Calculated properties

Mo4SSe7 (P3m1), neutral Mo vacancy (site 2 of 4), 36-atom cell, from the pure elements by r2SCAN+D3(BJ) → formation energy 5.7 eV
Br2NbSSe (No. 8) by PBE+D3(BJ) (remark: doubtful) → static dielectric constant 8
Ge2N2O (010) surface (No. 36), 5.8 Å thick film by WC (remark: doubtful: it includes the strain energy of another functional's geometry) → surface energy per unit area 1.5 J/m²
AlGaN2 (No. 26) by PBE0@PBE → calculated energy band gap 5.0 eV
zinc-blende aluminum arsenide (No. 216), Zn-on-Al substitution (Zn_Al), doped with 6.25% zinc by DFT-PBE → unit-cell parameter a 5.734 angstrom, average nearest-neighbor distance at the 4-coordinate dopant site 2.476 angstrom, atomic volume change ΔΩ/Ω_0 -0.103 %
Mo2W (010) surface (No. 65), 6.6 Å thick film by r2SCAN+rVV10 → D(E) averaged from about 0.2 eV below to about 0.2 eV above E_F 0.748 states/eV per atom
GeMoSi3W (010) surface (No. 38), 6.8 Å thick film by PBE+rVV10L (remark: doubtful: it includes the strain energy of another functional's geometry) → surface energy per unit area 2.4 J/m²
AsCd2Cl (11-20) surface (No. 160), 4.4 Å thick film by DFT-PBEsol → surface energy per unit area 0.1 J/m²
As2Ga5PSb2 (100) surface (No. 44), 8.3 Å thick film by DFT-PBE → E_vac − E_CBM 3.9 eV
MoS4Ta (No. 187), As-on-S substitution (As_S) (next to 3 Ta), doped with 6.25% arsenic by DFT-PBE → D(E) averaged from about 0.4 eV below to about 0.4 eV above E_F 0.365 states/eV per atom
MoW2 (No. 69) by DFT-PBE → enthalpy of formation 0.0 eV/atom
TaV (Cmmm), (100) surface, 6.4 Å film by DFT-PBEsol → E_vac − E_F 3.9 eV
inverse perovskite lithium barium fluoride, Zn-on-Li substitution (Zn_Li), 1 out of 8 by DFT-PBEsol → energy of substitution 5.9 eV
C54 TiGe2 (Fddd), (100) surface, 6.2 Å film by DFT-PBE (remark: doubtful: it includes the strain energy of another functional's geometry) → surface energy per unit area 1.5 J/m²
roquesite (copper indium sulfide), (110) surface, 5.9 Å thick film by DFT-PBEsol (remark: doubtful: it includes the strain energy of another functional's geometry) → surface energy per unit area 0.6 J/m²
diiron boride (Fe2B) (No. 140) by PET-OMat-S (machine-learned potential) → average volume per atom 9 Å3/atom; vs experiment: volume = 9.24 Å³/atom (diffraction)
Ga3InO6 (No. 8), neutral O monovacancy (V_O) (site 2 of 6), 30-site supercell, all Δμ = 0 relative to the elemental phases by RPBE (remark: doubtful: it includes the strain energy of another functional's geometry) → formation energy 3.3 eV
SnPtSe4 (C2/m), sheet, 1 layer by SCAN → ionization potential 5.8 eV
chalcopyrite silver gallium sulfide (110) surface (No. 122), 8.0 Å thick film by HSE06@PBE → calculated energy band gap 2.9 eV; vs experiment: bulk AgGaS2 (I-42d): band gap = 2.64 eV (300 K, direct, absorption)
pyrite-type ruthenium dioxide by DFT-r2SCAN → D(E) averaged from about 0.4 eV below to about 0.4 eV above E_F 0.448 states/eV per atom
Pd4SiGe3 (Pm) by WC → D(E) averaged from about 0.4 eV below to about 0.4 eV above E_F 0.279 states/eV per atom, energy of mixing ΔE_mix (reference states: PdGe and PdSi, both in space group Pnma) 3.538 meV atom⁻¹
Al2EuGaPt (No. 42) by DFT-PBEsol → mean bond length at the Al site for 4-fold coordination 2.569 angstrom
Ti5NiBSi2 (Amm2) by DFT-PBEsol → unit-cell parameter a 3.324 angstrom, lattice parameter b 11.27 angstrom, length of lattice vector c 6.477 angstrom, crystal density 4.995 g/cm^3, average distance from each atom to its closest neighbor 2.377 angstrom, mean bond length at the Si site for 9-fold coordination 2.571 angstrom
HfZrTiGeO8 (Pmmm) by DFT-PBE → bulk modulus K 204 GPa